Computed values

[rev-vdW-DF2] Hf₃S₂Se₂Te₂ (space group P3m1): mean atomic volume = 25.5 Å3/atom
[DFT-PBEsol] Ag₂HgSnS₂Te₂ (space group Fmm2): mean atomic volume = 28.2 Å3/atom
[WC] ordered Si₀.₅Sn₀.₅ (space group P6₃mc), +3% biaxial strain in the (0001) plane: mean atomic volume = 28.7 Å3/atom
[DFT-PBEsol] Ba₂Ga₂O₅ (space group Imma): mean atomic volume = 14.3 Å3/atom
[DFT-HSE06] V5Pd (space group C2/m), -1.5% biaxial strain in the (001) plane: mean atomic volume = 13.0 Å3/atom
[DFT-r2SCAN] Rh₄AuMg₃ (space group P4/mmm): mean atomic volume = 15.0 Å3/atom
[DFT-PBEsol] In2AlAsSb2 (space group F222), +2% uniaxial strain along [001]: mean atomic volume = 24.2 Å3/atom
[DFT-PBEsol] Pb₂ZrTiO₆ (space group Pmm2), +0.75% biaxial strain in the (001) plane: mean atomic volume = 13.6 Å3/atom
[DFT-r2SCAN] AlGa₄PAs₄ (space group R3m): mean atomic volume = 22.3 Å3/atom
[rev-vdW-DF2] Ge3SSe3Te2 (space group P3m1): mean atomic volume = 23.7 Å3/atom
[HSEsol] Rb₂SI₄ (space group I4/mmm): mean atomic volume = 44.6 Å3/atom
[PET-OMat-S (machine-learned potential)] NbWRuNi5 (space group Pmm2), -2% biaxial strain in the (001) plane: mean atomic volume = 12.4 Å3/atom
[CAM-B3LYP] InAl₃Sb₃As (space group P3m1), +1% biaxial strain in the (11-20) plane: mean atomic volume = 29.2 Å3/atom
[DFT-r2SCAN] ordered MgS₀.₁₂₅Se₀.₈₇₅ (space group P3m1), -3% biaxial strain in the (0001) plane: mean atomic volume = 24.8 Å3/atom
[HSE12s] Ta₁₁Mo (space group Immm): mean atomic volume = 17.9 Å3/atom
[PET-OMAD-S (machine-learned potential)] La₃YSc₂O₆ (space group C2/m), -0.5% uniaxial strain along [001]: mean atomic volume = 19.9 Å3/atom
[DFT-HSE06] TiIr₂Ga (space group I4/mmm), -3% uniaxial strain along [001]: mean atomic volume = 14.0 Å3/atom
[mBEEF] ZrNbSi₂Bi₂ (space group P4mm), -1.2% uniaxial strain along [001]: mean atomic volume = 19.9 Å3/atom
[SOGGA] YMg2La (space group Fm-3m): mean atomic volume = 28.1 Å3/atom
[PET-OMat-S (machine-learned potential)] Ag₂SnSbTe₄ (space group P2/m): mean atomic volume = 28.5 Å3/atom
[DFT-PBEsol] Nb₃C₄ (space group Immm): mean atomic volume = 10.2 Å3/atom
[DFT-r2SCAN] CuGaSnSe₄ (space group I-4), +2% biaxial strain in the (001) plane: mean atomic volume = 25.7 Å3/atom
[DFT-PBEsol] Sc₅Ni₄Ga (space group P4/mmm): mean atomic volume = 15.8 Å3/atom
[PET-OMAD-S+D3(BJ) (machine-learned potential)] C₁₆H₂₄Cl₂N₂O₄ (space group P-1), +2% biaxial strain in the (001) plane: mean atomic volume = 8.5 Å3/atom [measured: unstrained C16H24Cl2N2O4 (P-1): volume = 8.71 Å³/atom (100 K, diffraction)]
[DFT-r2SCAN] Mo₄Au₃O₁₂ (space group Im-3), -2% biaxial strain in the (001) plane: mean atomic volume = 11.6 Å3/atom
[PET-OMat-S (machine-learned potential)] ScTi2VO6 (space group R3), R3 order with 88% unlike pairs: mean atomic volume = 11.1 Å3/atom
[PET-OMat-S (machine-learned potential)] MnNi₅ (space group Cmmm): mean atomic volume = 11.1 Å3/atom
[PET-OMat-S (machine-learned potential)] DyCuPb (space group F-43m): mean atomic volume = 23.5 Å3/atom
[DFT-r2SCAN] Cd₃SbCl₃ (space group Pm): mean atomic volume = 33.8 Å3/atom
[MACE-MPA-0 (machine-learned potential)] Hf₄Co₂Cu (space group R-3m): mean atomic volume = 17.7 Å3/atom
[DFT-PBEsol] Hf2TeSe (space group P-6m2): mean atomic volume = 20.5 Å3/atom
[DFT-PBEsol] Fe₃Si₂ (space group R-3m): mean atomic volume = 12.1 Å3/atom